Li<sub>5</sub>AgCu in No. 44; DFT (r2SCAN); formation energy: 0.0 eV per atom
BaCuTe<sub>2</sub> in No. 129, -0.5% biaxial strain in the (001) plane; v2-sregTM; density of states within about 0.2 eV of the Fermi level: 0.210 states/eV per atom
Mg<sub>4</sub>CrSTe<sub>4</sub> in No. 82; DFT (PBEsol); formation energy: -0.7 eV per atom
Al<sub>6</sub>N<sub>3</sub>As<sub>2</sub>Bi in No. 8; DFT (r2SCAN); formation energy: -0.6 eV per atom
PtCuAl6 in P-6m2; DFT (PBEsol); computed band gap: 0.0 eV
Al<sub>5</sub>Ga<sub>3</sub>P<sub>4</sub>As<sub>4</sub> in No. 1, -4.5% uniaxial strain along [100], other dimensions held; GFN1-xTB (tight binding); energy relative to the unstrained cell: 16.02 meV/atom; uniaxial stress, positive in tension: -6.818 GPa
TiNi<sub>3</sub> in No. 59; DFT (PBEsol); formation energy: -0.5 eV per atom [lab value: TiNi3 (D024, P63/mmc): formation enthalpy -140 kJ/mol]
BaSb<sub>4</sub>O<sub>6</sub> in No. 123; DFT (r2SCAN); density: 6.825 g/cm³; mean distance to the nearest neighbour: 2.242 Å; lattice constant a: 4.504 Å; lattice constant c: 8.642 Å; mean distance from the Sb site to its first shell of neighbours: 2.255 Å
TiCo<sub>6</sub>Ge<sub>6</sub> in No. 191; DFT (PBEsol); volume: 12 Å³ per atom
PbMgS2 in P3m1, at 8 GPa; DFT (PBEsol); volume: 24 Å³ per atom
Cs<sub>2</sub>LiIrO<sub>6</sub> in No. 225; DFT (r2SCAN); mean electron effective mass: 0.99 electron masses
TlAsP<sub>2</sub>Se<sub>6</sub> in No. 4; MACE-MPA-0 (machine-learned potential); bulk modulus: 8 GPa
In<sub>5</sub>AlP<sub>4</sub>As<sub>2</sub> in No. 156, +3% biaxial strain in the (11-20) plane, other dimensions held; DFT (r2SCAN); energy relative to the unstrained cell: 21.89 meV/atom; mean in-plane stress, positive in tension: 4.258 GPa
LiLuO<sub>2</sub> in No. 141, +1.5% biaxial strain in the (110) plane, other dimensions held; hybrid DFT (HSE06); mean distance to the nearest neighbour: 2.217 Å; shortest distance from Lu to its first shell of neighbours: 2.217 Å; longest distance from Lu to its first shell of neighbours: 2.277 Å
C<sub>12</sub>H<sub>12</sub>N<sub>2</sub>Te<sub>2</sub> in No. 2; r2SCAN+D3(BJ); volume: 11 Å³ per atom [lab value: volume 11.63 Å³/atom (93 K, diffraction)]
MgPb3SnTe5 in R-3m, R3m order with 14% unlike pairs; hybrid DFT (HSE06); computed band gap: 0.8 eV
C<sub>6</sub>H<sub>3</sub>Cl<sub>3</sub> in No. 15, at 1 GPa; HSEsol; computed smallest direct gap: 4.523 eV; hole mass (harmonic mean over directions): 1.667 m_e
LiBi<sub>2</sub>NbO<sub>6</sub> in No. 14; SevenNet-0 (machine-learned potential); formation energy: -1.9 eV per atom
ZrTiSSe<sub>3</sub> in No. 6, +1.5% uniaxial strain along [001]; hybrid DFT (HSE06); computed smallest direct gap: 0.759 eV
Br (elemental bromine) in No. 71; PBEsol+D3(BJ); density of states within about 0.2 eV of the Fermi level: 0.511 states/eV per atom; mean Fermi velocity: 8.592 10⁵ m/s; energy relative to the Cmce structure: 67.53 meV/atom
HfCrAl<sub>6</sub> in No. 123, spins 120° spiral; DFT (PBEsol); volume: 15 Å³ per atom
OsAsSe in No. 14; DFT (r2SCAN); volume: 18 Å³ per atom
ordered Hf<sub>0.2</sub>Ti<sub>0.8</sub>C in No. 166, -3% uniaxial strain along [11-20]; DFT (r2SCAN); volume: 10 Å³ per atom
Pd<sub>3</sub>AgSn<sub>2</sub>Sb<sub>6</sub> in No. 148; BEEF-vdW; formation energy: -0.2 eV per atom
Co<sub>5</sub>Al in No. 38, spins ferromagnetic; DFT (r2SCAN); net magnetic moment: 1.3 μB per atom
NpNi<sub>2</sub>Ge<sub>2</sub> in No. 139; DFT (r2SCAN); volume: 16 Å³ per atom
MnFeCo<sub>3</sub>Pt<sub>3</sub> in No. 99; DFT (LDA) (remark: doubtful: it includes the strain energy of another functional's geometry); formation energy: 0.0 eV per atom
ZrScTi<sub>2</sub>Ni<sub>8</sub>Ga<sub>4</sub> in No. 139; PET-OMat-S (machine-learned potential); elastic constant C44: 64.45 GPa; Poisson's ratio (Hill average): 0.365; longitudinal speed of sound in a polycrystal: 5.285 km/s; transverse speed of sound in a polycrystal: 2.439 km/s; elastic Debye temperature: 344.6 K
Ga3B2As5 in Imm2; rSCAN (remark: doubtful: it includes the strain energy of another functional's geometry); formation energy: -0.2 eV per atom
VFeGa in No. 107; BLYP; density of states within about 0.2 eV of the Fermi level: 0.660 states/eV per atom; mean Fermi velocity: 1.854 10⁵ m/s
Ta5Al in Cmmm, +0.75% uniaxial strain along [010]; MACE-MPA-0 (machine-learned potential); energy relative to the unstrained cell: 0.484 meV/atom; uniaxial stress, positive in tension: 1.178 GPa
ordered In<sub>0.5</sub>Al<sub>0.5</sub>As in No. 156; hybrid DFT (HSE06); volume: 26 Å³ per atom